Compound, Symmetry, Case, lab value, Functional, Remark, Result
Ti3Cu, Pm-3n, same cell size and shape as Ti3Au, -, HISS+SOC, -, electronic density of states near the Fermi level (within about 0.2 eV) 0.757 states/eV per atom
TiWAlC, P-3m1, -, -, PET-MAD-S 1.6 (machine-learned potential), -, V/N 13.6 Å³/atom
A15 V3Ga, -, biaxially strained by -3% in the (001) plane, "unstrained V3Ga (Pm-3n): band gap = 0 eV (a metal, no gap)", DFT (r2SCAN), -, calculated band gap 0.00 eV
CdI2-type VI2, P-3m1, -, -, HSE06+D3, -, V/N 33.4 Å³/atom
LaRuSn3, I4mm, -, -, DFT (LDA), -, electronic density of states near the Fermi level (within about 0.2 eV) 0.433 states/eV per atom
AuGeAs2, C2/m, biaxially strained by +0.75% in the (010) plane, -, DFT (r2SCAN), -, electronic density of states near the Fermi level (within about 0.2 eV) 0.328 states/eV per atom; Fermi-surface average of v_F 9.176 10⁵ m/s; strain energy E_s 0.944 meV/atom; average of the two in-plane principal stresses (tension taken as positive) 1.024 GPa
YNiCuZn, R3m, -, -, r2SCAN+rVV10, -, V/N 16.6 Å³/atom
Sr2HgO2Cl2, C2/m, -, -, DFT-PBEsol, without LO-TO splitting, maximum zone-center phonon frequency (no LO-TO splitting) 603 1/cm
ordered GaP0.5As0.25Sb0.25, I-4, -, -, DFT-PBEsol, -, electron effective mass 0.06 m_0
KLaS2, R-3m, -1.5% [1-100] uniaxial strain, -, DFT (r2SCAN), -, strain energy E_s 1.447 meV/atom; stress along the uniaxial loading direction (positive for tension) -1.047 GPa
ZrAgCu4, F-43m, -, "a = 6.96 Å (polycrystal, X-ray powder diffraction)", DFT (r2SCAN), -, ρ_calc 9.028 g/cm^3; average nearest-neighbor distance ⟨d_NN⟩ 2.586 Å; lattice constant a 6.935 Å; Ag-site bond length averaged over the 16 nearest neighbours 2.906 Å
Nb, Fddd, at 9 GPa, -, optB88-vdW, -, lowest zone-center optical phonon frequency (negative if imaginary) 20.66 1/cm
CsKLi2Cl4, Cmmm, -, -, MACE-MPA-0 (machine-learned potential), -, E_form -1.74 eV atom⁻¹
K3Sr3P2Sb, P-62m, -, -, GW (G0W0 from HSE06), -, calculated smallest direct gap 1.272 eV
CoAs2O6, P-31m, -, "ordered moment = 2.66 μB (for Co, low-temperature neutron powder diffraction)", PBEsol+SOC, not the ground state, largest local magnetic moment (spin contribution) 2.621 μB; highest atom-resolved orbital moment m_L in absolute value 0.155 μB
Rb2PdS2, Immm, -, -, hybrid DFT (HSE06), -, calculated band gap 2.25 eV
M'-YTaO4, P2/c, +4.5% shear strain between [010] and [100], -, hybrid DFT (HSE06), -, average nearest-neighbor distance ⟨d_NN⟩ 1.969 Å; shortest center-to-vertex distance in the Ta coordination polyhedron 1.862 Å; distance from Ta to its farthest first-shell neighbor 2.240 Å
gamma-CuBr, F-43m, at 1.5 GPa, CuBr (F-43m) at ambient pressure: volume = 23.09 Å³/atom (diffraction), DFT-PBEsol, -, V/N 21.3 Å³/atom
Ta, Im-3m, -1% [001] uniaxial strain, "unstrained Ta (Im-3m): plasma energy = 7.2 eV (295 K, Drude fit), plasma energy = 6.2 eV", BEEF-vdW, -, electronic density of states near the Fermi level (within about 0.2 eV) 1.384 states/eV per atom; Fermi-surface average of v_F 5.727 10⁵ m/s; orientationally averaged unscreened plasma frequency 8.603 eV; basal-plane Drude plasma energy ħω_p 8.545 eV; c-axis Drude plasma frequency 8.718 eV; ρ_0λ averaged over transport directions 4.346 10⁻¹⁶ Ω m²
ZnGa2HfN4, I-42m, -, -, GW (G0W0 from HSE06), -, calculated band gap 3.65 eV
Li3BiS4, I-42m, -, -, PET-OMAD-S (machine-learned potential), -, lowest zone-center optical phonon frequency (negative if imaginary) 98.86 1/cm
NbPt, P4/mmm, -, -, RPA@r2SCAN, -, E_form -0.69 eV atom⁻¹
HgBe2SSe2, P3m1, -, -, Hartree-Fock, -, V/N 20.9 Å³/atom
Sc2GaZr3N6, C2/m, -, -, rSCAN, doubtful: it includes the strain energy of another functional's geometry, mixing energy relative to ScZrN2 and GaZrN2 in the P4/mmm structure 17.71 meV/atom